How well do first-principles methods describe Co(IO3)2 (P21)?

### Bulk modulus
| source | value | notes |
|---|---|---|
| r2SCAN+U | 37 GPa | calculated |
| DFT-r2SCAN | 37.5 GPa | calculated |
| lab | 29.8 GPa | powder, high-pressure X-ray diffraction |

### Band gap
| source | value | notes |
|---|---|---|
| HSE12 | 4.67 eV | calculated |
| DFT-PBEsol | 0.20 eV | calculated |
| DFT-HSE06 | 3.69 eV | calculated |
| r2SCAN+U | 3.04 eV | calculated |
| LDA+U | 1.70 eV | calculated |
| r2SCAN+rVV10 | 1.69 eV | calculated |
| DFT-r2SCAN | 1.61 eV | calculated |
| PBEsol+DMFT | 3.21 eV | calculated |
| lab | 3.7 eV | powder, optical absorption edge |